At the DFT-r2SCAN level, Ta5Sn (Cmmm) shows a magnetic moment per atom of 0.00 μB/atom.
At the DFT-r2SCAN level, PbNi<sub>6</sub>Y<sub>12</sub> (Im-3) shows a magnetic moment per atom of 0.09 μB/atom.
According to DFT-r2SCAN, CuAl5S8 (F-43m) has a magnetic moment per atom of 0.00 μB/atom.
According to DFT-r2SCAN, Ni<sub>2</sub>CaGe<sub>2</sub> (I4/mmm) has a magnetic moment per atom of 0.00 μB/atom.
According to r2SCANh, clinocervantite (antimony tetroxide) has a magnetic moment per atom of 0.00 μB/atom.
According to DFT-r2SCAN, Cu8Ga (I4/mmm) has a magnetic moment per atom of 0.00 μB/atom.
According to DFT-HSE06, Zn3Cr3O8 (R-3m) has a magnetic moment per atom of 0.57 μB/atom.
According to DFT-r2SCAN, L12 Ni3Sn (Pm-3m) has a magnetic moment per atom of 0.00 μB/atom.
According to r2SCAN+rVV10, HgAg<sub>2</sub>GeSe<sub>4</sub> (I-4) has a magnetic moment per atom of 0.00 μB/atom.
According to DFT-r2SCAN, GaRe<sub>2</sub>Ti<sub>3</sub> (P4/mmm) has a magnetic moment per atom of 0.00 μB/atom.
At the r2SCAN+rVV10 level, RbTl2Bi (Fm-3m) shows a magnetic moment per atom of 0.00 μB/atom.
According to DFT-r2SCAN, Ca2NiOsO6 (P21/c) has a magnetic moment per atom of 0.00 μB/atom. Experiment gives Ca2NiOsO6 (P21/c) a saturation moment per atom of 0.048 μB (powder, 5 K, SQUID hysteresis loop to 5 T).
According to vdW-DF-cx, SnBeSb<sub>2</sub> (I-42d) has a magnetic moment per atom of 0.00 μB/atom.
According to r2SCAN+U+rVV10, V<sub>6</sub>Cu<sub>7</sub>O<sub>19</sub> (P-1) has a magnetic moment per atom of 0.00 μB/atom.
According to DFT-r2SCAN, C15 Fe<sub>2</sub>Gd has a magnetic moment per atom of 1.12 μB/atom. In experiments on it, the net moment is 1.31 μB/atom (at 5 K, by SQUID magnetometry, on a polycrystal).
At the rev-vdW-DF2 level, PdThSe2 (P3m1) shows a magnetic moment per atom of 0.00 μB/atom.
At the DFT-r2SCAN level, Sc<sub>6</sub>BiS<sub>4</sub> (Cmcm) shows a magnetic moment per atom of 0.00 μB/atom.
According to DFT-r2SCAN, SnIn<sub>2</sub>ZnP<sub>4</sub> (I-42m) has a magnetic moment per atom of 0.00 μB/atom.
According to r2SCAN+rVV10, Sc<sub>2</sub>GeN (P6<sub>3</sub>/mmc) has a magnetic moment per atom of 0.00 μB/atom.
At the DFT-r2SCAN level, Ga<sub>3</sub>YS<sub>6</sub> (R-3) shows a magnetic moment per atom of 0.00 μB/atom.
According to DFT-r2SCAN, TiErP (P4/nmm) (remark: 4f moments left out; the magnetic order is undecided) has a magnetic moment per atom of 0.17 μB/atom.
At the DFT-r2SCAN level, ordered CdTe<sub>0.2</sub>Se<sub>0.8</sub> (P3m1) shows a magnetic moment per atom of 0.00 μB/atom.
According to r2SCAN+U, Li<sub>5</sub>Cu<sub>6</sub>P<sub>8</sub>O<sub>28</sub> (P-1) (remark: the magnetic order is undecided) has a magnetic moment per atom of 0.11 μB/atom.
According to DFT-r2SCAN, AlCuTeS (Cc) has a magnetic moment per atom of 0.00 μB/atom.
According to DFT-r2SCAN, HgCu<sub>2</sub>SiSeS<sub>3</sub> (Cm) has a magnetic moment per atom of 0.00 μB/atom.
At the r2SCAN+rVV10 level, In<sub>7</sub>Te (Fm-3m) shows a magnetic moment per atom of 0.00 μB/atom.
At the DFT-PBEsol level, Ta3Co3C (Fd-3m) shows a magnetic moment per atom of 0.17 μB/atom.
At the DFT-r2SCAN level, NiIn5 (Pmma) shows a magnetic moment per atom of 0.00 μB/atom.
At the DFT-r2SCAN level, TiV2 (P6/mmm) (remark: the magnetic order is undecided) shows a magnetic moment per atom of 0.19 μB/atom.
At the DFT-r2SCAN level, Cu<sub>2</sub>Ti<sub>3</sub>O (P4<sub>1</sub>32) (remark: the magnetic order is undecided) shows a magnetic moment per atom of 0.00 μB/atom.
At the DFT-r2SCAN level, Mo<sub>2</sub>Ca<sub>3</sub>O<sub>7</sub> (Cmc2<sub>1</sub>) shows a magnetic moment per atom of 0.00 μB/atom.
At the r2SCAN+rVV10 level, SnCaSe<sub>2</sub> (R-3m) shows a magnetic moment per atom of 0.00 μB/atom.